Simulation summary

formula	space group	system	experimental value	method	remark	result
ordered Ba1.5Sr1.5OSe2	C2	-	-	r²SCAN	-	frequency of the lowest Γ-point optical mode (negative values denote imaginary frequencies) -99.08 cm⁻¹; mean electronic dielectric constant ε_∞ 4.670; long-wavelength refractive index n_∞ averaged over polarisation directions 2.161
V2Au2MgBaO8	P-3	-	-	HSE06	without LO-TO splitting	highest-frequency Γ mode without LO–TO splitting 922 cm⁻¹
ordered Ca2NCl0.5I0.5	R-3m	(11-20) biaxial strain, ε = -2.4%	-	GAM	-	strain-induced change in total energy 9.504 meV atom⁻¹; average in-plane stress (tensile positive) -2.845 GPa
SnVSSe3	Cm	using the ZrSnSSe3 cell parameters	-	optB86b-vdW	-	near-Fermi-level density of states (DOS, window half-width ≈ 0.2 eV) 0.517 states/eV per atom; spin polarisation near the Fermi level 87.63 %; highest spin magnetic moment among all atomic sites 1.300 μ_B
rubidium lithium tungsten oxide (RbLiWO4)	I-4	-	-	r²SCAN	without LO-TO splitting	highest-frequency Γ mode without LO–TO splitting 962 cm⁻¹
copper bismuth titanium sulfide (CuBiTiS4)	Imma	using the CuBiHfS4 cell parameters	-	GGA-PBEsol	-	near-Fermi-level density of states (DOS, window half-width ≈ 0.4 eV) 0.189 states/eV per atom
LaScO3	R3c	-	LaScO3 (perovskite, Pnma): density 5.786 g/cm³ (from unit-cell volume)	r²SCAN	-	volumetric mass density 5.736 g/cm^3; mean nearest-neighbour (NN) spacing 2.141 Å; unit-cell edge length a 5.769 Å; unit-cell parameter c 13.97 Å; ⟨d⟩ from the La site to its 6 NNs 2.540 Å
hafnium titanium tantalum nitride (HfTiTaN3)	I4mm	-	-	GGA-PBEsol	-	near-Fermi-level density of states (DOS, window half-width ≈ 0.2 eV) 0.398 states/eV per atom; arithmetic mean of the Voigt and Reuss shear moduli 157.9 GPa; Young's modulus (Voigt–Reuss–Hill average) 401.1 GPa; c11 515.5 GPa; c12 298.1 GPa; c13 120.3 GPa
AgY2	P4/mmm	-	-	PET-MAD-S 1.6 (machine-learned potential)	-	c44 32.11 GPa; Poisson's ratio from the Hill-averaged bulk and shear moduli 0.292; speed of sound (longitudinal, polycrystalline) 3.780 km/s; polycrystalline shear wave velocity 2.050 km/s; Debye temperature derived from elastic moduli 226.8 K
yttrium scandium oxide (YScO3)	R3c	-	YScO3 (perovskite, Pnma): density 4.931 g/cm³ (from unit-cell volume)	r²SCAN	-	unit-cell edge length a 5.571 Å; unit-cell parameter c 14.41 Å; volumetric mass density 4.678 g/cm^3; mean nearest-neighbour (NN) spacing 2.105 Å
TaCoPtZn	I-4m2	-	-	PBEsol+DMFT	-	largest long-lived d-shell local moment in the paramagnetic state 0.183 μ_B; largest instantaneous d-electron local moment 1.425 μ_B; ratio of the quasiparticle effective mass to the band mass 1.196
titanium tantalum vanadium carbide (Ti2TaV3C4)	C2	-	-	PET-OMat-S (machine-learned potential)	-	polycrystalline shear wave velocity 4.171 km/s; Debye temperature derived from elastic moduli 608.7 K
ordered Mg0.75Zn0.25O	C2/m	(010) biaxial strain, ε = -0.8%	-	mTASK	-	calculated energy band gap 5.43 eV
ordered Sn0.1Ge0.3Si0.6	Imm2	-	-	r²SCAN	-	unit-cell edge length a 3.966 Å; unit-cell parameter b 3.966 Å; unit-cell parameter c 28.14 Å; volumetric mass density 3.790 g/cm^3; mean nearest-neighbour (NN) spacing 2.410 Å; smallest first-neighbour distance of germanium 2.403 Å
1T-TiS2	-	-	-	GFN1-xTB (tight binding)	doubtful: it relaxed to a cell whose proportions differ from the given one's by over 8%; without LO-TO splitting	highest-frequency Γ mode without LO–TO splitting 312 cm⁻¹
Ba-Au-In compound BaAuIn3	I4mm	(110) biaxial strain, ε = -2%	-	r²SCAN	-	unit-cell edge length a 4.815 Å; unit-cell parameter c 11.80 Å; volumetric mass density 8.245 g/cm^3; mean nearest-neighbour (NN) spacing 2.918 Å; smallest first-neighbour distance of barium 3.567 Å; longest center-to-vertex distance in the Ba coordination polyhedron 3.867 Å
Ga2CaS3Se	P1	-	-	r2SCAN+rVV10	-	ΔH_f -1.28 eV per atom
Al2BAs3	P3m1	ε = +1% along [0001], all other strain components zero	-	N12	-	calculated energy band gap 0.47 eV
vanadium tungsten boride (VW2B2)	P4/mbm	-	-	SCAN	-	ΔH_f -0.49 eV per atom
Ba-Sr-Pd compound Ba2Sr2Pd	P4/mmm	-	-	GGA-PBEsol	-	basal-plane ρλ 27.73 10⁻¹⁶ Ω m²; bulk resistivity × MFP, c direction 37.80 10⁻¹⁶ Ω m²; Poisson's ratio from the Hill-averaged bulk and shear moduli 0.268; speed of sound (longitudinal, polycrystalline) 2.848 km/s; polycrystalline shear wave velocity 1.604 km/s; Debye temperature derived from elastic moduli 148.6 K
Zr-Fe-In compound Zr6FeIn2	P-62m	-	-	OFR2	-	near-Fermi-level density of states (DOS, window half-width ≈ 0.2 eV) 1.211 states/eV per atom
In4PBi3	P-43m	using the In4AsBi3 cell parameters	-	HISS	-	calculated energy band gap 0.00 eV
AgZn3Mg2Sr2Si4	Cm	-	-	r²SCAN	-	near-Fermi-level density of states (DOS, window half-width ≈ 0.4 eV) 0.230 states/eV per atom
hexagonal Pd2Ge	P-62m	(0001) biaxial strain, ε = -2%	-	r²SCAN	-	out-of-plane strain ε_⊥ for the (0001) orientation 3.457 %
Ru-Rh-Ti compound RuRh4Ti5	P4/mmm	-	-	SevenNet-0 (machine-learned potential)	doubtful: it relaxed to a cell whose proportions differ from the given one's by over 8%	compression modulus 182 GPa
magnesium selenide (MgSe2)	C2/m	-	-	PET-MAD-S 1.6 (machine-learned potential)	-	volume per atom 24.5 A^3/atom
Ga4AlAs2Sb3	Imm2	-	-	HISS	doubtful	effective mass of electrons 0.15 mₑ
SiO2	P6_322	uniaxial strain ∥ [0001]: +1.6%	unstrained SiO2 (rutile (stishovite), P42/mnm): highest zone-centre phonon 967 cm⁻¹ (Raman scattering)	non-SCC DFTB (tight binding)	without LO-TO splitting	highest-frequency Γ mode without LO–TO splitting 1210 cm⁻¹
HfO2	Pbcn	-	HfO2 (amorphous): band gap 5.7 eV (electron energy loss spectroscopy)	HSE06	-	calculated energy band gap 6.42 eV
HfZnNa2SeS3	Cm	-	-	GGA-PBEsol	-	calculated direct band gap 1.891 eV
SnCaTeO6	P312	-	-	r²SCAN	-	volume per atom 13.4 A^3/atom
calcium vanadium oxide (Ca2VO3)	Immm	-	-	HISS	-	compression modulus 139 GPa